First-principles data

crystal  symmetry  system  lab value  method  calculated bandgap energy [eV]
Co1 Fe1 (1 0 0)  #65  9.9 Å thick  bulk Co1 Fe1 (phase not stated): band gap 0 eV (metallic, no gap)  GGA-PBE  0.0
ScCoSi  Fmmm  -  -  GGA-PBEsol  0.0
Mg1 O2 Zn1 (11-20)  #166  6.1 Å thick  Mg0.5Zn0.5O (alloy): band gap 4.5 eV (film, metastable solid solution)  PBE+D3(BJ)  1.0
B1 C1 Cu1 Ru1  #38  -  -  r²SCAN  0.0
Nb1 O4 Y1 (0 0 1)  #13  7.9 Å thick  bulk Nb1 O4 Y1 (C2/c): band gap 4.1 eV (powder, absorption edge and luminescence excitation)  SCAN  4.0
Cl1 O1 Ti1  #59  -  optical gap 2.0 eV (at an unstated temperature, by optical spectroscopy)  r²SCAN+rVV10  0.0
Se4 Ti1 Zr1  -  two-dimensional crystal  -  GFN1-xTB (tight binding)  0.0
Cd2 Se1 Te1  #115  -  -  PBE+D3(BJ)  0.5
S1 Te1 Zn2  #156  -  ZnS0.5Te0.5 (alloy): band gap 2.36 eV  HSE06  1.3
ε-GaSe  -  two-dimensional crystal, 1-layer-thick film  GaSe (single tetralayer (Se-Ga-Ga-Se), P-6m2): optical gap 3.3 eV (monolayer, cathodoluminescence)  LDA+SOC  1.9
Au1 Cu1 Sn2 (11-20)  #164  6.3 Å thick  -  GGA-PBEsol  0.0
Ge1 Pb1 Se2  #26  -  -  r²SCAN  1.0
BiSb3S3Te3  Cm  -  -  HSE06@PBE  0.8
Ge1 N8 Si4 Zr1  #82  -  -  RPBE  2.3
CuSn4  Ccce  (010) surface, 18.1 Å film  -  GGA-PBEsol  0.0
Cu1 O1  -  (101)-oriented slab, ca. 8 Å thick  -  HSE06  0.0
2H-SnS2  P-3m1  sheet, 1 layer  SnS2 (P-3m1): band gap 2.27 eV (monolayer)  HSE06@PBE  2.4
Al1 As2 B1 (11-20)  #160  9.1 Å thick  -  HSE06  1.0
ScAlN2  R-3m  (11-20) surface, 7.6 Å film  -  GGA-PBE  0.7
Na2ThF6  P-62m  (10-10) surface, 10.4 Å film  -  GGA-PBEsol  6.5
Ir1 Si1  #198  -  -  HSE06  0.0
γ-P3N5  Imm2  (100) surface, 6.5 Å film  P3N5 (amorphous): optical gap 5.1 eV (film, approximate value)  r²SCAN  0.0
Bi1 S1 Se2 Y1  #160  -  -  HSE06@PBE  1.7
H1 Si3  #164  two-dimensional crystal, 1-layer-thick film  -  GLLB-SC  1.5